BaAu2Sn2 [P21/m] / DFT (PBEsol) (remark: without LO-TO splitting) / top optical phonon: 155 cm-1
PdPtCa₂ [Fm3̄m] / r2SCAN meta-GGA (remark: without LO-TO splitting) / top optical phonon: 224 cm-1
HgCuInSiS₄ [I4̄], in the AgCuHgSiS₄ lattice / PET-MAD-S 1.6 (machine-learned potential) (remark: without LO-TO splitting) / top optical phonon: 535 cm-1
Sr5BaO6 [C2/m] / PET-MAD-S 1.6 (machine-learned potential) (remark: without LO-TO splitting) / top optical phonon: 427 cm-1
AgRh₂Y₃ [P4/mmm] / PET-OMAD-S (machine-learned potential) (remark: without LO-TO splitting) / top optical phonon: 185 cm-1
Si-III, -1.5% uniaxial deformation along [001] / r2SCAN meta-GGA (remark: without LO-TO splitting) / top optical phonon: 471 cm-1; vs experimental value: unstrained Si (diamond, Fd-3m): highest zone-centre phonon = 520.2 cm⁻¹ (single crystal, 298 K, Raman scattering)
Be₂KCsBr₆ [Cm], (100) in-plane biaxial strain of +1.5% / DFT (PBEsol) (remark: without LO-TO splitting) / top optical phonon: 539 cm-1
Pb2Ge3C [Imm2] / DFT-LDA (remark: without LO-TO splitting) / top optical phonon: 622 cm-1
wurtzite CdSe / PET-MAD-S 1.6 (machine-learned potential) (remark: without LO-TO splitting) / top optical phonon: 184 cm-1
Ga₃PAsSb [P3m1] / PET-MAD-S 1.6 (machine-learned potential) (remark: without LO-TO splitting) / top optical phonon: 343 cm-1
RuB [P6₃/mmc] / r2SCAN meta-GGA (remark: without LO-TO splitting) / top optical phonon: 550 cm-1
GaN [R3m], under biaxial strain of +1.6% in the (0001) plane, other dimensions fixed / r2SCAN meta-GGA (remark: without LO-TO splitting) / top optical phonon: 704 cm-1; vs experimental value: unstrained GaN (F-43m): highest zone-centre phonon = 552 cm⁻¹